At the PBE level, Pm in Fm-3m shows a cell volume per atom of 34.1 Å^3/atom.
According to PBEsol, rhombohedral ZnYPO in R-3m (+0.8% biaxial strain in the (10-10) plane) has a cell volume per atom of 16.2 Å^3/atom.
According to PET-MAD-S 1.6 (machine-learned potential), trigonal PbSi3C2Ge2 in P3m1 has a cell volume per atom of 16.3 Å^3/atom.
At the PBE level, Ag5Pb2O6 in P-31m shows a cell volume per atom of 15.9 Å^3/atom. Experimentally, it has a volume of 15.13 Å³/atom (diffraction).
According to PBE+D3(BJ), trigonal Sn2W2S3Se5 in P3m1 has a cell volume per atom of 21.1 Å^3/atom.
According to PBE, rhombohedral TaNbC2 in R3m has a cell volume per atom of 14.1 Å^3/atom.
At the PBE level, SrCdF4 in R-3m (at 4 GPa) shows a cell volume per atom of 14.6 Å^3/atom.
At the r2SCAN level, cubic FeRuSr2O6 in Fm-3m shows a cell volume per atom of 12.1 Å^3/atom.
According to PBEsol, orthorhombic CoK2Se2 in Ibam (remark: not the ground state) has a cell volume per atom of 27.4 Å^3/atom.
According to PBEsol, orthorhombic NiPtGe2 in Pmn2_1 has a cell volume per atom of 14.8 Å^3/atom.
According to PET-OMat-S (machine-learned potential), tetragonal CdZr in P4/nmm has a cell volume per atom of 22.2 Å^3/atom.
According to PET-OMat-S (machine-learned potential), α-cristobalite SiO2 in P4_12_12 has a cell volume per atom of 15.3 Å^3/atom. In the lab, it shows a volume of 14.27 Å³/atom (diffraction).
According to PBE+D3(BJ), Mo3ReS6Se2 in P3m1 (+1.5% biaxial strain in the (0001) plane) has a cell volume per atom of 18.0 Å^3/atom.
At the LDA level, rhombohedral Al2NP in R3m (+3% biaxial strain in the (0001) plane) shows a cell volume per atom of 15.4 Å^3/atom.
According to PET-OMat-S (machine-learned potential), orthorhombic TiSi in Cmmm (+4.5% biaxial strain in the (001) plane) has a cell volume per atom of 15.3 Å^3/atom.
At the AM05 level, wurtzite AlSb in P63mc shows a cell volume per atom of 29.5 Å^3/atom. Experimentally, AlSb (F-43m) has a volume of 28.86 Å³/atom (diffraction).